PET-OMat-S (machine-learned potential) run on Gd₃Rb₂S₆Tl (C2/m, #12) finished: bulk modulus K = 42 GPa
PET-MAD-S 1.6+D3(BJ) (machine-learned potential) run on Cd₂HgMg₂SeTe₄ (Cm, #8) finished: lowest ω_opt(Γ) (< 0 if imaginary) = 17.46 cm^-1
DFT (PBEsol) run on Fr₄Na₄Se₃Te (I4mm, #107) finished: CBM effective mass = 0.19 m₀
hybrid DFT (HSE06) run on HgMgO₂ (R3̄m, #166) finished: V/N = 13.5 Å³/atom
PET-OMat-S (machine-learned potential) run on molybdenum phosphide (P6̄m2, #187), -1% isotropic strain within the (112̄0) plane (remark: without LO-TO splitting) finished: top zone-centre optical mode = 412 cm^-1 [measured: unstrained MoP (P-6m2): highest zone-centre phonon 409 cm⁻¹ (single crystal, Raman at room temperature)]
hybrid DFT (HSE06) run on AgTaZn (P4/nmm, #129), lattice parameters set to TaAuAg values finished: computed bandgap energy = 0.00 eV
PET-OMat-S (machine-learned potential) run on Ag₂AuHf (I4/mmm, #139) finished: V/N = 18.3 Å³/atom
r2SCAN+D4 run on KBaBi (F-43m) finished: computed bandgap energy = 1.13 eV
PET-OMat-S (machine-learned potential) run on In3GaAsSb3 (Pm) finished: V/N = 33.2 Å³/atom
SCAN0 run on AsGa₂InP₂ (I4̄m2, #119), +1.2% isotropic strain within the (001) plane finished: computed bandgap energy = 2.19 eV
N12 run on VGeBi (I4mm) finished: bulk modulus K = 90 GPa
SCAN run on Au₆CdPd (I4/mmm, #139) (remark: doubtful) finished: density of states within about 0.2 eV of the Fermi energy = 0.301 states/eV per atom
vdW-DF-cx run on BaN₄Sn₂Sr (I4̄, #82), +0.5% uniaxial strain parallel to [110] finished: V/N = 17.9 Å³/atom
rMS-RPBEl run on Pt3CuAl2 (P3m1) finished: V/N = 14.6 Å³/atom
DFT-LDA run on CaLaSeTe (R3m, #160) finished: ΔHf = -1.83 eV atom⁻¹
r2SCANh run on LiGaSSe (I212121), -3% biaxial strain in the (010) plane, other dimensions held finished: computed bandgap energy = 3.96 eV